Calculated properties

With PBEsol, we obtain for the Al_Ru× defect (8-fold site) in Al₅FeRu₄ in P4/mmm (40-atom cell) (remark: doubtful) a density of states within about 0.4 eV of the Fermi energy of 0.682 states/eV per atom and a total spin magnetic moment of the cell of 5.265 μB.
With MS0, we obtain for MgZrRhNi in F-43m a density of states within about 0.4 eV of the Fermi energy of 0.640 states/eV per atom.
Calculations on the Pd_Ta defect (site 1 of 2) in 4Hb-tantalum disulfide in P6₃/mmc (1 in 12) with HSE06+D3(BJ) yield a density of states within about 0.4 eV of the Fermi energy of 0.383 states/eV per atom.
Calculations on MnV2O4 in I41/amd with HSE06 (remark: not the ground state) yield a density of states within about 0.4 eV of the Fermi energy of 0.006 states/eV per atom and a maximum local spin moment of 4.237 μB. In experiments on MnV2O4 (Fd-3m), the ordered moment is 4.2 μB (for Mn, roughly, at 5 K, by neutron diffraction, on a powder).
With LDA, we obtain for the Oᵢ× defect in VMo₃S₆Se₂ in P3m1 (36-atom cell) (remark: doubtful: the cells may differ in a second way, such as a distortion that only some of them made, so their differences needn't come from the stated change) a density of states within about 0.4 eV of the Fermi energy of 0.225 states/eV per atom, a spin polarization around the Fermi energy of -10.42 %, a total spin magnetic moment of the cell of 1.583 μB and a maximum local spin moment of 0.506 μB.
Calculations on the In_Al defect in SnAlV₆ in Pm3̄ (1 in 4) with HSE06 yield a density of states within about 0.4 eV of the Fermi energy of 0.808 states/eV per atom.
Calculations on Sn₃Pt₁₂Ti in P4/mmm with r2SCAN+SOC yield a density of states within about 0.4 eV of the Fermi energy of 0.340 states/eV per atom.
With r2SCAN+SOC, we obtain for the Zn_In defect in InV₄C₂Sb in P6̄m2 (1 in 4) a density of states within about 0.4 eV of the Fermi energy of 0.735 states/eV per atom.
Calculations on MoPO₄F in C2/c with rMS-RPBEl yield a density of states within about 0.4 eV of the Fermi energy of 0.232 states/eV per atom, a spin polarization around the Fermi energy of 99.99 % and a maximum local spin moment of 1.741 μB.
With mBEEF, we obtain for Al₆Fe₅ in Immm a density of states within about 0.4 eV of the Fermi energy of 0.578 states/eV per atom, a spin polarization around the Fermi energy of -29.24 % and a maximum local spin moment of 2.068 μB.
With r2SCAN+SOC, we obtain for Pb₃AgLa₅ in P6₃/mcm a density of states within about 0.4 eV of the Fermi energy of 0.933 states/eV per atom.
With PBEsol, we obtain for the Li_Ga defect (5-fold site) in Al₄Ga₃ZnBa₂ in C222 (1 in 9) a density of states within about 0.4 eV of the Fermi energy of 0.343 states/eV per atom.
Calculations on As substituting for Te (site 2 of 3) in HfZrSeTe3 in Cm (1 in 18) with r2SCAN+D3(BJ) yield a density of states within about 0.4 eV of the Fermi energy of 0.171 states/eV per atom.
With HSE03, we obtain for the Sc_Ta defect in TaTi₆SiC₄ in P6̄m2 (1 in 4) a density of states within about 0.4 eV of the Fermi energy of 0.365 states/eV per atom.
With r²SCAN, we obtain for Sb substituting for Sn in Rh7Sn in Fm-3m (1 in 4) a density of states within about 0.4 eV of the Fermi energy of 1.044 states/eV per atom.
With r2SCAN+rVV10, we obtain for Al substituting for Mo in a sheet of NbMoS4 (under +4% of biaxial strain in its plane, 25% Al) a density of states within about 0.4 eV of the Fermi energy of 0.333 states/eV per atom.
With PBEsol, we obtain for the Vac_Ag× defect in Cu₇Ag₂ in P3̄1m (27-atom cell) a density of states within about 0.4 eV of the Fermi energy of 0.287 states/eV per atom.
Calculations on a neutral Pd-on-Ge antisite in La3PdSn3Ge2 in P31m (27-atom cell) with r²SCAN yield a density of states within about 0.4 eV of the Fermi energy of 0.509 states/eV per atom.
Calculations on La₈SiSb₅Bi₂ in I4̄2d (far pair) with vdW-DF-cx yield a density of states within about 0.4 eV of the Fermi energy of 0.493 states/eV per atom.
Calculations on the Au_V defect in CV₂ in P3̄m1 (1 in 18) with vdW-DF3-opt1 yield a density of states within about 0.4 eV of the Fermi energy of 0.581 states/eV per atom.
Calculations on a neutral Ni vacancy (next to 8 Al) in IrNi3CuAl5 in P4mm (40-atom cell) with r²SCAN yield a density of states within about 0.4 eV of the Fermi energy of 0.306 states/eV per atom.
With BEEF-vdW, we obtain for the N_Se defect in GaLa₅Se₄ in I4/m (1 in 12) a density of states within about 0.4 eV of the Fermi energy of 0.542 states/eV per atom.
With HSE12s, we obtain for the Lu_Ca defect in half-Heusler BiAuCa (1 in 8) a density of states within about 0.4 eV of the Fermi energy of 0.197 states/eV per atom.
Calculations on the Vac_Nb× defect in Ni₄RhNb in F4̄3m (24-atom cell) with r²SCAN yield a density of states within about 0.4 eV of the Fermi energy of 1.139 states/eV per atom, a spin polarization around the Fermi energy of -46.16 % and a maximum local spin moment of 0.545 μB.
Calculations on the Ni_Pd defect (site 1 of 2) in Pd₅PtLa₈ in I4̄ (1 in 10) with r²SCAN yield a density of states within about 0.4 eV of the Fermi energy of 0.951 states/eV per atom.
Calculations on the Y_Nb defect in A15 Nb₃Te (1 in 24) with HSE06 yield a density of states within about 0.4 eV of the Fermi energy of 0.389 states/eV per atom.
Calculations on the Oᵢ× defect in RuTa₁₁ in C2/m (24-atom cell) with HSE06 yield a density of states within about 0.4 eV of the Fermi energy of 0.682 states/eV per atom.
Calculations on Ag2ZnAsS4 in I-4 with HSE06 yield a density of states within about 0.4 eV of the Fermi energy of 0.276 states/eV per atom.
Calculations on the La_Y defect in Al₄Pt₃IrY₂ in P4̄m2 (1 in 8) with r²SCAN yield a density of states within about 0.4 eV of the Fermi energy of 0.514 states/eV per atom.
With EV93, we obtain for Mg substituting for Ta (6-fold site) in Ta4AlC3 in P63/mmc (4.17% Mg) a density of states within about 0.4 eV of the Fermi energy of 0.252 states/eV per atom.
With vdW-DF-cx, we obtain for the Ca_Y defect in Ni₄MnY in F4̄3m (1 in 4) a density of states within about 0.4 eV of the Fermi energy of 0.873 states/eV per atom, a spin polarization around the Fermi energy of -34.97 %, a total spin magnetic moment of the cell of 22.4 μB and a maximum local spin moment of 3.839 μB.
Calculations on the Zrᵢ× defect in Zr₃MgC₂ in P6₃/mmc (36-atom cell) with HSE06 yield a density of states within about 0.4 eV of the Fermi energy of 0.356 states/eV per atom.